crystal & space group & system & measured & method & remark & result \\
\hline
trigonal Co3Ni2Cu5 & P3m1 & - & - & PET-OMat-S (machine-learned potential) & - & shear modulus (VRH average) 66.23 GPa; Hill-averaged Young's modulus 175.5 GPa; elastic stiffness coefficient c11 272.8 GPa; elastic stiffness coefficient c12 135.7 GPa; elastic stiffness coefficient c13 96.95 GPa; elastic stiffness coefficient c33 295.8 GPa \\
tetragonal Ta4Ir5Zn (110) & P4/mmm & 8.1 Å film & - & GGA-PBEsol & - & γ_surf 2.98 J/m^2 \\
monoclinic ZrTiTe4 & P2/m & Sn substituting for Ti (SnTi), 1 in 4 & - & r²SCAN+SOC & doubtful: it includes the strain energy of another functional's geometry & ΔE_sub 2.31 eV \\
orthorhombic Cu2O (copper(I) oxide) & Cmcm & (110) surface plane, 13.1 Å film & - & r²SCAN & - & γ_surf 0.53 J/m^2 \\
trigonal Pt3Pd3Ge2Si & P3 & neutral Ge-site vacancy (VGe) (3-fold site), 27-atom cell & - & OFR2 & - & density of states within about 0.4 eV of the Fermi energy 0.363 states/eV per atom \\
orthorhombic LaTaN2O (010) & Pbcm & 8.4 Å film & bulk LaTaN2O (phase not stated): optical gap = 2.0 eV (powder, diffuse reflectance onset) & HISS & - & calculated VBM–CBM gap 3.31 eV \\
orthorhombic AlSn4 (001) & Ccce & 9.9 Å film & - & r²SCAN & - & calculated VBM–CBM gap 0.00 eV \\
B1 cadmium selenide & - & Mn substituting for Cd (MnCd), 1 in 16 & - & GGA-PBEsol & - & density of states within about 0.4 eV of the Fermi energy 0.219 states/eV per atom; spin polarization ratio near the Fermi energy 34.13 %; cell spin magnetic moment 4.451 μB; largest local spin magnetic moment μ_spin 4.013 μB \\
tetragonal MgLaSn & I4/mmm & neutral La-site vacancy (VLa), 30-atom cell, from the pure elements & - & HSE & doubtful: it includes the strain energy of another functional's geometry & formation energy 3.81 eV \\
Ti6Ni7 & R-3m & (10-11) surface, 8.1 Å film & - & r²SCAN & - & γ_surf 2.48 J/m^2 \\
monoclinic Mo5S3Se7 & Cm & sheet, 2 layers & - & HSE06+D3(BJ) & - & effective mass of electrons 0.44 m0 \\
tetragonal NiAu4Zn3 (110) & P4/mmm & 11.1 Å film & - & r²SCAN & - & calculated VBM–CBM gap 0.00 eV \\
orthorhombic K2Pd2CoS4 (110) & Fmmm & 10.5 Å film & - & MACE-MPA-0 (machine-learned potential) & - & γ_surf 0.61 J/m^2 \\
trigonal Pb2SnSTe2 (11-20) & P3m1 & 8.8 Å film & - & HSE & - & EA 3.41 eV \\
orthorhombic Ti4Au4AlIn3 & Imm2 & - & - & HSE & - & mixing energy relative to TiAuAl and TiAuIn in the P63/mmc structure 6.939 meV atom⁻¹ \\
monoclinic LaVOSe2 & C2/m & Sn substituting for vanadium (Sn(V)) (12-fold site), 1 in 6 & - & GGA-PBEsol & - & density of states within about 0.4 eV of the Fermi energy 0.519 states/eV per atom; spin polarization ratio near the Fermi energy 85.36 %; cell spin magnetic moment 9.072 μB; largest local spin magnetic moment μ_spin 1.910 μB \\
hcp Fe & P63/mmc & Pt substituting for Fe, 1 in 36 & - & SevenNet-l3i5 (machine-learned potential) & doubtful: it relaxed to a cell whose proportions differ from the given one's by over 8% & ΔE_sub -0.16 eV \\
trigonal ZrTi2Te6 & P-31m & Ta substituting for Ti (TaTi), 1 in 6 & - & rev-vdW-DF2 & - & density of states within about 0.4 eV of the Fermi energy 0.523 states/eV per atom \\
tetragonal SrAg2Al2 (110) & P4/nmm & 4.4 Å film & - & r²SCAN & - & E_vac − EF 3.39 eV \\
cubic Ba3MgO & Pm-3m & Sn substituting for Mg (SnMg), 1 in 8 & - & HSE & doubtful: it includes the strain energy of another functional's geometry & ΔE_sub -2.15 eV \\
rhombohedral Ba2SrCa (11-20) & R3m & 8.3 Å film & - & TASK & doubtful: the cells may differ in a second way, such as a distortion that only some of them made, so their differences needn't come from the stated change & density of states within about 0.2 eV of the Fermi energy 1.425 states/eV per atom \\
Ag4Cu & C2/c & (001) surface, 9.2 Å film & - & GGA-PBEsol & - & density of states within about 0.2 eV of the Fermi energy 0.314 states/eV per atom \\
rhombohedral MgAsSe3 & R-3 & - & - & CAM-B3LYP & - & calculated VBM–CBM gap 5.20 eV \\
rock-salt SrO & Fm-3m & As substituting for O, 1 in 16 & - & r²SCAN & doubtful & cell spin magnetic moment 0.998 μB \\
tetragonal TaNb2W3 (101) & P4/mmm & 12.2 Å film & - & GGA-PBEsol & - & density of states within about 0.2 eV of the Fermi energy 0.873 states/eV per atom \\
orthorhombic Pt2Cu5Ge & Pbam & - & - & MS-PBEl & - & density of states within about 0.4 eV of the Fermi energy 0.326 states/eV per atom \\
beta-molybdenum digermanide (100) & - & 4.9 Å film & - & r²SCAN & - & nearest-neighbor distance averaged over all atoms 2.520 Å; slab thickness between the outermost nuclei 3.526 Å; shortest interatomic distance 2.307 Å \\
NiWO4 & C2/m & Ga substituting for Ni (site 2 of 2), 1 in 4 & NiWO4 (P2/c): optical gap = 3.0 eV (from a Tauc plot that assumes an indirect gap, at room temperature, by optical absorption, on a platelet of compacted powder) & HSE & - & calculated max. energy gap near EF 3.718 eV; calculated energy gap between occupied and unoccupied states 0.000 eV; cell spin magnetic moment 5 μB; largest local spin magnetic moment μ_spin 1.733 μB \\
tetragonal TbScGe & I4/mmm & - & - & SevenNet-l3i5 (machine-learned potential) & - & formation enthalpy -0.75 eV per atom \\
tetragonal Rh2CoAl4 & P4/mmm & - & - & HSE & - & density of states within about 0.4 eV of the Fermi energy 0.294 states/eV per atom \\
VMo2 & Cmcm & (110) surface, 12.0 Å film & - & r²SCAN & - & E_vac − EF 3.74 eV \\
La2Pt3GaSi4 & P-4m2 & neutral Si vacancy (site 2 of 3), 30-atom cell, from the pure elements & - & r²SCAN & - & formation energy 1.81 eV \\